Calculated properties

[r²SCAN+D3(BJ)] In4TeSe2S (space group Cm), sheet, 2 layers (remark: doubtful): CBM depth below vacuum = 4.18 eV
[PET-MAD-S 1.6 (machine-learned potential)] In2GaAsSb2 (space group Imm2), (010) facet, slab thickness = 8.6 Å: γ_surf = 0.39 J m-2
[DFT-PBE] ordered PbS0.5Se0.5 (space group R-3m), (11-20) facet, slab thickness = 4.3 Å: average nearest-neighbor distance ⟨dNN⟩ = 2.760 angstrom, film thickness t from the outermost nuclear positions = 1.974 angstrom, shortest interatomic contact = 2.727 angstrom
[DFT-PBEsol] InGaNAs (space group P3m1), oxygen at the nitrogen position, biaxially strained by +2.4% in the ordered crystal's own (0001) plane, 1 out of 9: cell length a = 3.692 angstrom, lattice parameter c = 6.490 angstrom, ⟨dNN⟩ (dopant site, 4-fold coordination) = 2.312 angstrom, relative change in volume per atom = 0.017 %
[DFT-r2SCAN] Hg3Zn2CdS3Se3 (space group P31m): mean atomic volume = 25.3 Å³/atom
[PBE+D3] CdInAlO4 (space group R3m), (11-20) facet, slab thickness = 5.0 Å: CBM depth below vacuum = 4.66 eV
[HSE06@PBE] antimony triselenide (space group Pnma), atomically thin sheet, 2-layer: calculated band gap Eg = 1.20 eV [expt.: bulk Sb2Se3 (Pnma): band gap 1.2 eV (300 K)]
[DFT (LDA)] TiCuAl4 (space group P4/nmm), (100) surface, 6.1 Å film: calculated band gap Eg = 0.00 eV
[PW91] ZrTeSe, sheet (remark: doubtful: it includes the strain energy of another functional's geometry): E_mix (reference: ZrSe2 and ZrTe2 sheets of the same type) = 7.163 meV atom⁻¹
[PET-OMat-S+D3(BJ) (machine-learned potential)] indium monosulfide (space group C2/m), atomically thin sheet, number of layers: 1: cleavage energy Ecl = 0.49 J m-2
[DFT-PBE] MgMnS2 (space group Cm), (010) facet, slab thickness = 3.6 Å (remark: not the ground state): IP = 4.41 eV
[DFT-PBEsol] Ag2CuAl (space group I-4m2), (100) facet, slab thickness = 7.7 Å: average DOS within approximately ±0.2 eV of the Fermi level = 0.411 states/eV per atom
[HSE06@PBE] LaYO3 (space group P3m1), (11-20) surface, 7.6 Å film: CBM depth below vacuum = 1.07 eV
[DFT-PBEsol] TiTaAl6 (space group C2/m), (010) facet, slab thickness = 3.8 Å: γ_surf = 2.07 J m-2
[DFT-PBE] InVC2 (space group P3m1), neutral vanadium vacancy, calculated in a cell of 36 atoms (remark: doubtful: the moment doesn't fit the electron count, so bands are partly filled on this k-mesh): calculated largest spacing between adjacent energy levels near the Fermi level = 0.456 eV, calculated HOMO-LUMO gap = 0.000 eV
[DFT-PBEsol] L10 TiGa (space group P4/mmm): cell length a = 2.777 angstrom, lattice parameter c = 3.913 angstrom
[DFT (LDA)] Ta3CN2 (space group Amm2), (010) facet, slab thickness = 9.2 Å: average DOS within approximately ±0.2 eV of the Fermi level = 0.510 states/eV per atom
[DFT (LDA)] NbSiC2 (space group P63mc): cell length a = 3.163 angstrom, lattice parameter c = 11.01 angstrom
[SevenNet-l3i5 (machine-learned potential)] CePt2Si2 (space group P4/nmm), (100) facet, slab thickness = 4.2 Å: γ_surf = 1.24 J m-2
[PW91] LiMg14Sn (space group Amm2), neutral Mg vacancy (site 6 of 7), 32-atom cell: average DOS within approximately ±0.4 eV of the Fermi level = 0.397 states/eV per atom
[DFT-r2SCAN] HfZrAu3In3 (space group Fmm2): average DOS within approximately ±0.4 eV of the Fermi level = 0.562 states/eV per atom, alloy formation enthalpy from the P-4m2 parent compounds Zr2Au3In3 and Hf2Au3In3 = -0.245 meV atom⁻¹
[DFT-PBEsol] MgTaReZn (space group F-43m): cell length a = 6.307 angstrom
[DFT-PBE] ordered Sc0.8In0.2N (space group C2/m) (remark: doubtful: it includes the strain energy of another functional's geometry): formation enthalpy = -1.65 eV/atom
[WC] HfTi6N7 (space group I4/mmm), S substituting for N (site 3 of 4), 7.14% S: average DOS within approximately ±0.4 eV of the Fermi level = 0.385 states/eV per atom
[WC] BaPbH6 (space group R-3m), (11-20) facet, slab thickness = 10.9 Å (remark: doubtful: the gap is so narrow that the bands may be crossed or inverted): calculated band gap Eg = 0.10 eV
[DFT-PBE] diamond cubic silicon, (111) facet, 15.8 Å thick hydrogen-passivated film: calculated smallest direct gap = 1.615 eV [expt.: bulk Si (Fd-3m): smallest direct gap 3.43 eV (0 K, at zone centre)]
[DFT-r2SCAN] magnesium tin nitride (space group R3m): mean atomic volume = 14.1 Å³/atom
[PET-OMat-S+D3(BJ) (machine-learned potential)] Ba2OS (space group R-3m), (11-20) facet, slab thickness = 6.2 Å: γ_surf = 0.76 J m-2
[DFT-PBE] LiAg2 (space group P2/m), (001) facet, slab thickness = 20.2 Å (remark: doubtful: it includes the strain energy of another functional's geometry): γ_surf = 0.66 J m-2
[DFT (LDA)] 3R-tungsten disulphide (space group R3m), vanadium at the tungsten position, 14.3% V substitution: calculated largest spacing between adjacent energy levels near the Fermi level = 0.717 eV, calculated HOMO-LUMO gap = 0.000 eV [expt.: undoped WS2 (3R, R3m): optical gap 2.07 eV]
[PBE+D3(BJ)] W2Mo2S5Se3 (space group P3m1), iodine at the selenium position (site 2 of 3), 16.7% I substitution: calculated HOMO-LUMO gap = 0.000 eV
[DFT-PBEsol] Li8PbO6 (space group R-3): cell length a = 5.535 angstrom, lattice parameter c = 15.64 angstrom [expt.: a = 5.543, c = 15.63 Å (diffraction)]